crystal; symmetry; method; remark; volume [Å3/atom]; experimental value
AlHf2NbO8; I-4; SevenNet-l3i5 (machine-learned potential); -; 11; -
Ga3PSb2; I-4m2; GGA-PBE; -; 27; -
Y2TaNbO8; P2; MACE-MPA-0 (machine-learned potential); -; 13; -
LaAl2Pb2; P-3m1; DFT-LDA; -; 27; -
InN; F-43m; PET-OMAD-S (machine-learned potential); -; 16; InN (P63mc): volume 15.39 Å³/atom (diffraction)
ordered Pb3Cd0.5Hg0.5SeTe3; Imm2; GGA-PBE; -; 35; -
LiSbO2; P4mm; rev-vdW-DF2; -; 15; -
Cd4Se3Te; Pmm2; GGA-PBEsol; -; 29; -
Sr2SbVO6; Amm2; PET-OMat-S (machine-learned potential); -; 16; -
rock-salt lead selenide; -; PET-OMAD-S (machine-learned potential); -; 28; volume 28.71 Å³/atom (diffraction)
ordered Sn0.5Ge0.5; F-43m; PET-OMat-S (machine-learned potential); -; 30; -
ordered Sn0.5Ge0.5Te; Cm; PET-OMat-S (machine-learned potential); -; 31; -
ordered NaTa0.5Nb0.5O3; R3; GGA-PBE; -; 12; -
LuCrO3; Pnma; PET-OMat-S (machine-learned potential); not the ground state; 11; -
In2Ga3AlAs6; C2; DFT-LDA; -; 24; -
K4Mg3NiF12; Im-3m; r²SCAN; -; 13; -
NbCo3; P63/mmc; GGA-PBE; -; 12; -
PbBr2; Cmce; DFT-LDA; doubtful: a label or description may not fit the structure that was computed; 34; PbBr2 (Pnma): volume 30.32 Å³/atom (diffraction)
ordered PbS0.25Se0.25Te0.5; P-1; MACE-MPA-0 (machine-learned potential); -; 32; -
NaSbSe2; C2/m; GGA-PBEsol; -; 25; -
Co3NiSiGe; Pm; MACE-MPA-0 (machine-learned potential); -; 11; -
YHfCoNi; Pmc21; PET-MAD-S 1.6 (machine-learned potential); -; 18; -
Cd3SeTe2; Imm2; GGA-PBEsol; -; 32; -
Si2CGe; P3m1; GGA-PBEsol; -; 15; -